Simulation summary

* matlockite-type PbBrF: HSE06 with spin-orbit coupling CBM spin splitting (HSE06) 0.000 meV, HSE06+SOC band gap 3.17 eV, valence-band-edge spin splitting calculated with HSE06 0.000 meV, HSE06 conduction-band-edge Rashba constant 0.00 eV Å, HSE06 Rashba coefficient αR at the VBM 0.00 eV Å, difference between the minimum direct gap and the fundamental gap (HSE06+SOC) 0.00 eV
* perovskite MgGeO3 in Pnma: r2SCAN average volume per atom 9.2 Å^3/atom; vs experiment: MgGeO3 (C2/c): volume = 10.88 Å³/atom (293 K, diffraction)
* ScGeTe3 in R-3, No. 148: r2SCAN lightest principal electron mass 0.51 m_0, electron density-of-states effective mass 3.30 m_0, splitting between the lowest and next conduction bands at the conduction band minimum 0.77 eV, minimum CB to CB+1 separation ΔE_min around the CBM 0.69 eV, lowest hole effective mass in any crystal direction 0.33 m_0, highest hole effective mass in any crystal direction 1.64 m_0
* Tb3As2S in Immm, No. 71: isotropic Eliashberg theory in r2SCAN isotropic Migdal–Eliashberg critical temperature 0.0 K
* Cu2NaSbS4 in I-42m, No. 121: r2SCAN net magnetization 0.00 μ_B/atom
* Li3La7(BO3)8 in P1, gap: HSE06, wavelength: 266, thickness: 500: r2SCAN with independent particles and HSE06's gap, at 266 nm index of refraction at λ = 266 nm (if hν is below the direct bandgap) 1.92, optical birefringence at λ = 266 nm (provided ħω is below the direct bandgap) 0.082
* Ga2CaI4 in C2/m, No. 12: r2SCAN+rVV10 theoretical min. direct gap 2.32 eV
* NaBr2ClO2 in C2, No. 5, gap: HSE06, wavelength: 589, thickness: 500: an independent-particle absorption spectrum (r2SCAN, shifted to HSE06's gap) theoretical offset of the absorption edge above Eg 0.02 eV, polarization anisotropy of the absorption onset 0.11 eV, linear absorption coefficient at a wavelength of 589 nm 0.00 per μm, photovoltaic efficiency limit for an absorber thickness of 500 nm 7.4 %, 589 nm refractive index 2.09, Δn at 589 nm 1.341
* CuK4Cl3 in Pm-3m, No. 221: HSE06 theoretical bandgap energy 3.23 eV
* In2MgTe4 in I-4, No. 82: r2SCAN+rVV10 with independent particles and r2SCAN+rVV10's gap ε∞ (IPA) 8.16, polarization anisotropy of the absorption onset 0.05 eV
* Pd6SiAs2 in P-62m, No. 189: r2SCAN heat of formation -0.51 eV per atom
* Y2Cl3 in C2/m, No. 12: r2SCAN+rVV10 frequency of the softest optical mode at the Brillouin-zone center 88 1/cm, highest Γ-point phonon frequency including LO–TO splitting 269 1/cm
* MoTi6Ge in R-3m, No. 166: r2SCAN net magnetization 0.64 μ_B/atom
* La3Ru2Ge3 in Cmcm: r2SCAN, from the Fermi surface mean intraband plasma frequency 1.89 eV
* Li2KBN2 in I4/mmm, No. 139: r2SCAN (remark: without LO-TO splitting) highest Γ-point phonon frequency 1702 1/cm
* ordered PbZr0.5Ti0.5O3 in P4mm, No. 99: r2SCAN theoretical bandgap energy 2.80 eV